Simulation summary

compound & space group & case & measured & functional & remark & electron affinity (EA) [eV] \\
\hline
ScAgP2S6 & #163 & 2D sheet, 2-layer-thick film & - & LDA & - & 4.42 \\
GaTe & R3m & sheet, 3 layers & - & rSCAN & doubtful & 4.01 \\
Bi2Sb2SeTe4S & - & 2D sheet & - & r2SCAN+D3(BJ) & doubtful & 4.75 \\
Al3NPAs (11-20) surface & #156 & 3.7 Å thin film & - & PBE & - & 4.01 \\
ScSbSeTe2 & - & 2D sheet & - & PBEsol & doubtful & 4.03 \\
BaCO3 (001) surface & #62 & 8.9 Å thin film & - & LDA & - & 0.76 \\
2H-MoTe2 & P63/mmc & sheet, 2 layers & MoTe2 (P63/mmc): electron affinity 4.14 eV (film, 5.6 nm, UPS valence edge combined with the Tauc gap) & rVV10 & - & 4.02 \\
SnGeN2 & Ima2 & (010) surface, 7.7 Å film & - & PBEsol & - & 3.50 \\
Ga2PAs (11-20) surface & #156 & 5.9 Å thin film & - & PBEsol & - & 4.61 \\
BiSbSTe2 & - & 2D sheet & - & HSE06 & - & 4.21 \\
ZrO2 & - & thin (100)-oriented layer, ~8 Å thick, outermost O replaced by S & - & PBE0@PBE & - & 4.31 \\
cassiterite (SnO2) & - & (100) facet, 7.2 Å thin film & SnO2 (P42/mnm): electron affinity 4.8 eV & PBEsol & - & 6.32 \\